## lithium hafnate (space group #15), (010) facet, film 4.5 angstroms in thickness
HSE06@PBE results
EA: 2.31 eV

## GeSi$_3$C$_3$Sn (space group #160)
DFT-PBEsol results
density of states N(E) averaged over approximately E$_F$ ± 0.2 eV: 0.130 states/eV per atom
Hill-averaged shear modulus G$_H$: 57.19 GPa
Hill-averaged Young's modulus: 150.9 GPa
elastic tensor component C$_{11}$: 234.1 GPa
elastic tensor component C$_{12}$: 69.15 GPa
elastic tensor component C$_{13}$: 86.14 GPa

## IrCoNiCu (space group #25)
PET-OMat-S (machine-learned potential) results
bulk modulus B: 188 GPa

## C14 HfAl$_2$, (10$\bar{1}$0) facet, film 13.6 angstroms in thickness
DFT-PBE results
workfunction: 3.89 eV

## Mg$_2$GeSiN$_4$ (space group #7), neutral germanium-on-magnesium antisite (site 2 of 2), relative to the pure elements, supercell of 32 atoms
SevenNet-0 (machine-learned potential) results
formation enthalpy: 3.45 eV

## ordered RuGe$_{0.5}$Si$_{0.5}$ (space group #4), (001) facet, film 14.3 angstroms in thickness
DFT-PBEsol results
avg. NN distance r$_{NN}$: 2.402 angstrom
geometric slab thickness excluding atomic radii: 13.40 angstrom
shortest interatomic contact: 2.322 angstrom

## TiNbGe$_2$Si$_2$ (space group #5), (100) facet, film 8.6 angstroms in thickness
DFT-PBE results
workfunction: 4.29 eV

## ordered Hf$_{0.75}$Zr$_{0.25}$S$_2$ (space group #164)
PBE0@PBE results
calculated lowest direct bandgap: 2.473 eV

## CdMnS$_2$ (space group #31)
DFT-PBE results
remark: without LO-TO splitting
maximum zone-center phonon frequency (no LO-TO splitting): 291 cm-1

## WSSe (space group #164), 2D sheet, layer count 1
DFT (LDA) results
remark: doubtful
electron effective mass: 0.68 m_0

## LiCuS (space group #194)
B3LYP results
calculated band gap: 2.51 eV
observed: LiCuS (phase not stated): optical gap 2.5 eV (assuming forbidden direct transition, sputtered film, optical transmission and reflection)

## BiMn$_2$SbO$_6$ (space group #146)
PBE+U results
maximum spin magnetic moment on a single atom: 3.910 μ_B

## K$_2$Ba$_3$SrCa$_2$ (space group #160)
PET-OMAD-S (machine-learned potential) results
bulk modulus B: 10 GPa

## C (space group Fd-3m), Sb substituting for C, 1 in 54
DFT-r2SCAN results
remark: doubtful: it includes the strain energy of another functional's geometry
substitutional energy: 16.50 eV

## Nb$_3$In (space group #223)
DFT (LDA) results
density of states N(E) averaged over approximately E$_F$ ± 0.4 eV: 1.295 states/eV per atom

## NiSnBr$_6$ (space group #146)
rev-vdW-DF2 results
electron effective mass: 2.34 m_0

## GeSe2 (space group I-42d)
DFT-PBE results
volume per atom: 29.4 Å³/atom

## GeSi$_2$N$_4$ (space group #9), neutral germanium-site vacancy, 28-atom simulation cell
DFT (LDA) results
cell spin magnetic moment: 4 μ_B
maximum spin magnetic moment on a single atom: 0.592 μ_B

## ZnSnAsSb (space group #160)
DFT-PBEsol results
volume per atom: 27.7 Å³/atom

## wurtzite cadmium sulfide (space group #186)
MACE-MPA-0 (machine-learned potential) results
volume per atom: 26.3 Å³/atom
observed: volume 25.12 Å³/atom (diffraction)

## Ru$_2$Si (space group #62), (100) facet, film 5.2 angstroms in thickness
DFT-PBEsol results
specific surface energy: 2.73 J/m^2

## Sc$_2$InN$_3$ (space group #11)
DFT (LDA) results
enthalpy of formation: -1.76 eV/atom

## ordered InSe$_{0.5}$S$_{0.5}$ (space group #186), 2D sheet, N = 3 layers
PBE+D3(BJ) results
remark: doubtful
E$_{vac}$ − E$_{VBM}$: 5.50 eV

## β-tin nitride, (0001) facet, film 6.9 angstroms in thickness
PET-MAD-S 1.6 (machine-learned potential) results
specific surface energy: 1.69 J/m^2

## MoSSe (space group #62), 2D sheet, N = 4 layers
DFT (LDA) results
E$_{vac}$ − E$_{VBM}$: 5.35 eV

## ordered Mg$_{0.875}$Zn$_{0.125}$O (space group #65), neutral magnesium-site vacancy (site 1 of 3), relative to the pure elements, supercell of 32 atoms
PET-OMat-S (machine-learned potential) results
formation enthalpy: 7.85 eV

## LaYO3, (010) film, about 8 Å thick (on the ordered crystal's own axes), with Lu for the outermost La
WC results
E$_{vac}$ − E$_{VBM}$: 4.46 eV

## WMoS2Se2 (space group Pm), N substituting for S (site 3 of 4), 25% N
GFN1-xTB (tight binding) results
calculated energy of the lowest unoccupied state relative to the highest occupied state: 0.000 eV

## Se$_7$S (space group #8)
PBE+D3(BJ) results
avg. NN distance (Se): 2.435 angstrom
avg. NN distance (S): 2.303 angstrom

## hexagonal niobium disilicide, (0001) facet, film 8.8 angstroms in thickness
DFT-r2SCAN results
remark: doubtful: it includes the strain energy of another functional's geometry
specific surface energy: 2.37 J/m^2

## GaInN2 (space group R-3m), (11-20) surface, 6.3 Å film
DFT-PBE results
avg. NN distance r$_{NN}$: 2.025 angstrom
geometric slab thickness excluding atomic radii: 5.148 angstrom
shortest interatomic contact: 1.932 angstrom

## MgCdSTe (space group #156), (11$\bar{2}$0) facet, film 8.6 angstroms in thickness
DFT-PBEsol results
specific surface energy: 0.28 J/m^2